tetragonal ordered TiIn₀.₈Al₀.₂ (P4/mmm) by DFT (r2SCAN) => atomic volume 18.5 Å^3/atom
monoclinic CdCu₂GeTeS₃ (Cm) by DFT (r2SCAN) => atomic volume 21.8 Å^3/atom
rhombohedral ScHo₃O₆ (R3̄) by r2SCAN+rVV10 => atomic volume 13.8 Å^3/atom
orthorhombic GaInO₃ (Pnma), ISPIN = 1 by r2SCAN+U => atomic volume 10.5 Å^3/atom; vs expt.: GaInO3 (P63/mmc): volume = 11.42 Å³/atom (diffraction)